Compound, Symmetry, Case, Method, Result, observed
NiFeO3(OH), #7, -, r2SCAN+rVV10, calculated least direct gap 0.55 eV, -
aluminum oxychloride (AlOCl), #137, -, r2SCAN meta-GGA, density 2.78 g/cm³; energy above competing phases 61 meV/atom; cohesive energy 5.15 eV/atom, "AlOCl (Pmmn): density = 2.6 g/cm³ (powder, X-ray density, X-ray diffraction)"
NaBiGe2O6, R3, compare: mixture, DFT (PBEsol), band gap in PBEsol 1.57 eV, -
SrCdO2, #47, -, HSE06 hybrid DFT, net magnetic moment 0.00 μB per atom, -
lithium hydrosulfide (LiHS), #40, -, HSE06 hybrid DFT, volume 15.8 Å³ per atom, volume = 15.90 Å³/atom (diffraction)
perovskite copper selenite, -, -, r2SCAN meta-GGA, net magnetic moment 0.20 μB per atom, "saturation moment per atom = 0.14 μB (powder, magnetometry)"
K2Cu3O4, C2/m, -, r2SCAN meta-GGA, formation energy -1.01 eV per atom, -
SrCu2SiS4, I-42m, -, r2SCAN+rVV10, volume 19.4 Å³ per atom, -
Nb3GeN, #63, -, r2SCAN meta-GGA, density 8.38 g/cm³; energy above competing phases 28 meV/atom; cohesive energy 6.43 eV/atom; states at Fermi level 0.40 per eV per atom, -
Ni2GaO4, Imma, -, r2SCAN+U, net magnetic moment 0.14 μB per atom, -
KSbF6, R-3, -, r2SCAN meta-GGA, density 3.83 g/cm³; energy above competing phases -246 meV/atom; cohesive energy 3.86 eV/atom, "KSbF6 (cubic, Ia-3): density = 3.457 g/cm³"
SrFeH8, #11, -, DFT (PBE), net magnetic moment 0.00 μB per atom, -